First-principles data

La2ThSi2 [P4/mbm] by r2SCAN+rVV10 => maximum on-site magnetic moment 0.30 μ_B, saturation magnetization 0.12 T, modulus of the electron spin polarization P(EF) 18 %, magnetic energy difference ΔE = E_other − EFM (lowest-energy other order) 7 meV per magnetic atom
TlBiO2 [C2/c] by DD-r2SCANH with spin-orbit coupling => computed band gap 2.19 eV
Fe2TiSi [Fm-3m] by r2SCAN+rVV10 => computed band gap 0.80 eV; vs experiment: Fe2TiSi (full Heusler L2_1, Fm-3m): band gap 0.4 eV (film, 300 K, optical absorption)
CsRbPtGe [P21/m] by r2SCAN+rVV10 => E_f -0.31 eV per atom
SiGeO4 in the Theta-1 (TON) structure with 0 CH2 groups at bridging sites by PBE perturbation theory for the electronic part and Born charges, with r2SCAN-D4 force constants => ε_static 3.99
SrLu2O4 [Fd-3m] by r2SCAN => cell volume per atom 15.8 Å3/atom
SrCN2 [I4/mcm], compare: structure by PBE against the same structure => ΔE_PBE relative to the trial's reported lower-energy structure 65 meV/atom
TlV6S8 [P-3] by LDA => cell volume per atom 14.7 Å3/atom